Computed values

Formula & Symmetry & observed & Theory & Volume [Å3/atom] \\
\hline
monoclinic InTl$_3$K$_2$Br$_6$ & C2, no. 5 & - & r²SCAN & 36.8 \\
cubic BaO$_2$ (barium peroxide) & Pa$\bar{3}$, no. 205 & BaO2 (I4/mmm): volume = 16.33 Å³/atom (diffraction) & PBEsol & 18.5 \\